Simulation summary

Y2O2Te [I4/mmm] was studied in HSE06, where its volume equals 19.1 Å3/atom.
Within PBE, Rb2GeF6 [P63mc] is found to have a volume of 17.8 Å3/atom. When it is measured, the volume is 16.35 Å³/atom (diffraction).
Within PBE, CsCaBr2Cl [Imma] is found to have a volume of 36.2 Å3/atom.
tetragonal ScIr4Al8 intermetallic [I4/mmm, no. 139] was studied in PBE, where its volume equals 15.7 Å3/atom.
trigonal CsSb(PO4)2 [P-3, no. 147] was studied in PBE, where its volume equals 16.5 Å3/atom. Experiment gives it a volume of 15.50 Å³/atom (293 K, diffraction).
orthorhombic RbOH·H2O [Cmc21, no. 36] was studied in PBE, where its volume equals 12.3 Å3/atom.
Within r²SCAN, tetragonal potassium cobalt iodide K2CoI4 [P-421c, no. 114] is found to have a volume of 48.3 Å3/atom.
tetragonal manganese cobalt indium antimonide Mn2Co4InSb [P4/mmm, no. 123] was studied in PBE, where its volume equals 13.4 Å3/atom.
tetragonal LaMn2Ga2 intermetallic [I4/mmm, no. 139] was studied in r²SCAN, where its volume equals 20.4 Å3/atom.
Within HSE06, monoclinic bismuth manganese oxide BiMnO3 [C2/c, no. 15] is found to have a volume of 12.3 Å3/atom.
Within r²SCAN, La2Pt3Si [P-1] is found to have a volume of 21.5 Å3/atom.
monoclinic Tl3SbTeSe2 [Cm, no. 8] was studied in r2SCAN+rVV10, where its volume equals 32.2 Å3/atom.